DFT results

compound & symmetry & system & method & result & experiment \\
\hline
VSn$_{2}$S$_{2}$Se$_{4}$ & #12 & - & PBE+D3(BJ) & lattice parameter a 19.62 Å; b lattice parameter 3.613 Å; unit-cell parameter c 5.695 Å; ρ$_{calc}$ 5.499 g/cm^3; mean nearest-neighbour distance 2.547 Å; lattice angle β of the conventional cell 90.52 deg & - \\
rock-salt KCl(001) slab & #225 & 12.5 Å film & r²SCAN & electron affinity (EA) 0.73 eV & KCl (Fm-3m): electron affinity 0.6 eV (published photoelectric threshold minus luminescence-excitation gap) \\
alpha-quartz GeO2 & P3221 & (0001) surface, 5.7 Å film & GGA-PBEsol & valence band maximum below the vacuum level 8.14 eV & - \\
TaAs & #109 & Sb on the As site, 1 in 18 & GGA-PBEsol & substitution energy 1.61 eV & - \\